DFT results

Mg2SiO4 (P-3m1)
functional: r2SCAN meta-GGA
remark: without LO-TO splitting
maximum zone-center phonon frequency (no LO-TO splitting): 986 cm-1
experiment: Mg2SiO4 (Fd-3m): highest zone-centre phonon = 834 cm⁻¹ (Raman)